Compound	Symmetry	System	Theory	Remark	Result	experiment
ThTaN3	Pnma	-	hybrid DFT (HSE06)	-	formation enthalpy -1.3 eV/atom	-
Cu$_{2}$HgSiTe$_{2}$S$_{2}$	C2, No. 5	Al$_{\mathrm{i}}$ defect	the study of a defect (r²SCAN, against HSE06's band edges)	-	defect formation energy E$_{f}$ (E$_{F}$ at midgap, most favorable chemical potentials) 3.10 eV; ΔE$_{f}$ of the interstitial (E$_{F}$ at mid-gap, μ of the pure element) 1.24 eV	-
NaGaO2	R-3m	-	DFT (r2SCAN)	-	compression modulus 137 GPa	-
double perovskite Sr$_{2}$ScSbO$_{6}$	P2$_{1}$/c, No. 14	-	HSE06, of the electrons alone, at long wavelengths	-	Δn 0.008; refractive index n 1.926	-
Pd3S4	Fd-3m	(311) surface	DFT (r2SCAN)	-	workfunction 5.7 eV	-
AuZr$_{15}$O$_{32}$	I$\bar{4}$2m, No. 121	-	DFT (r2SCAN)	-	magnetization M 0.0 μ_B/atom	-
TaNi5	C2/m	-	r²SCAN+rVV10	-	formation enthalpy -0.2 eV/atom	-
PbLaO$_{2}$Cl	I4mm, No. 107	-	hybrid DFT (HSE06)	-	calculated E$_{gap}$ 4.0 eV	-
Ga7AlAs8	F-43m	-	HSE06+D3	-	calculated E$_{gap}$ 1.7 eV	-
Pb$_{3}$TiO$_{5}$	P2$_{1}$/m, No. 11	-	DFT (r2SCAN)	-	theoretical density 8.36 g/cm3; energy relative to competing phases 10 meV per atom; cohesive energy (E$_{coh}$) 5.00 eV/atom	-
La3Ni3Sb4	I-43d	(321) surface, no spin	DFT (r2SCAN)	-	surface formation energy 1.0 J m-2	-
ordered CuIn$_{0.5}$Ga$_{0.5}$Se$_{2}$	I$\bar{4}$, No. 82	-	DFT (r2SCAN)	-	theoretical density 5.64 g/cm3; energy relative to competing phases 4 meV per atom; cohesive energy (E$_{coh}$) 3.46 eV/atom	-
orthorhombic CaSnO$_{3}$	-	-	r²SCANh	-	calculated E$_{gap}$ 4.2 eV	band gap 4.4 eV (orthorhombic perovskite)
BaPtSi$_{3}$	I4mm, No. 107	-	DFT (r2SCAN)	-	volume per atom 20 Å^3/atom	-
Dy$_{3}$HfN$_{4}$	Cmmm, No. 65	-	DFT (r2SCAN)	4f moments left out	magnetization M 0.0 μ_B/atom	-
Mg$_{4}$TiN$_{4}$	P$\bar{1}$, No. 2	(10$\bar{1}$)-oriented surface	DFT (r2SCAN)	-	IP 4.2 eV	-
NaLi3GeO4	I4/m	(100) surface	DFT (r2SCAN)	-	surface formation energy 0.9 J m-2	-
ordered CdSnAs$_{1.5}$P$_{0.5}$	C2, No. 5	-	the study of doping limits (r²SCAN, against HSE06's band edges)	-	n-type doping limit (E$_{CBM}$ − E$_{F}$) -0.78 eV; p-type pinning energy relative to the VBM -0.01 eV	-
Ag$_{7}$Te$_{2}$Se$_{2}$	Cm, No. 8	-	DFT (r2SCAN)	-	theoretical density 7.31 g/cm3; energy relative to competing phases 38 meV per atom; cohesive energy (E$_{coh}$) 2.77 eV/atom; D(E$_{F}$) 0.44 per eV per atom	-
RhNb$_{8}$Mo$_{3}$O$_{32}$	P1, No. 1	-	DFT (r2SCAN)	-	theoretical density 4.42 g/cm3; energy relative to competing phases 68 meV per atom; cohesive energy (E$_{coh}$) 6.15 eV/atom	-
Ta$_{4}$NiAl	P4/mcc, No. 124	(001)-oriented surface, spin polarisation off	DFT (r2SCAN)	-	workfunction 4.4 eV	-
ordered MgSn$_{0.5}$Ge$_{0.5}$N$_{2}$	Pc, No. 7	-	r²SCAN+rVV10	-	formation enthalpy -0.7 eV/atom	-
Nb$_{36}$GaSi$_{23}$	Pmm2, No. 25	(110)-oriented surface	DFT (r2SCAN)	-	surface formation energy 2.2 J m-2	-
FeGaO$_{4}$	P2$_{1}$/c, No. 14	(21$\bar{1}$)-oriented surface	DFT (r2SCAN)	-	surface formation energy 1.2 J m-2	-
Cs$_{2}$HgPtBr$_{6}$	I4/mmm, No. 139	-	r²SCAN+rVV10	-	magnetization M 0.0 μ_B/atom	-
Rb3GeO3(NH2)	P-1	-	DFT (r2SCAN)	-	formation enthalpy -1.3 eV/atom	-
Au4 Ce1 Pd7 (120)	P$\bar{1}$	-	DFT (r2SCAN)	-	workfunction 4.6 eV	-
orthorhombic SiAs$_{2}$	-	-	r²SCAN+D4	-	volume per atom 23 Å^3/atom	SiAs2 (Pa-3): volume 18.21 Å³/atom (diffraction)
V64MoSi31C32	P-6m2	-	DFT (r2SCAN)	-	formation enthalpy -0.6 eV/atom	-
LaFe(BO$_{3}$)$_{2}$	R$\bar{3}$, No. 148	(10$\bar{1}$4)-oriented surface	r²SCAN+U	-	IP 6.2 eV	-
defect chalcopyrite ZnAl$_{2}$Te$_{4}$	-	-	DFT (r2SCAN)	-	compression modulus 35 GPa	-
DyIrGe	Pnma	-	DFT (r2SCAN)	-	volume per atom 19 Å^3/atom	-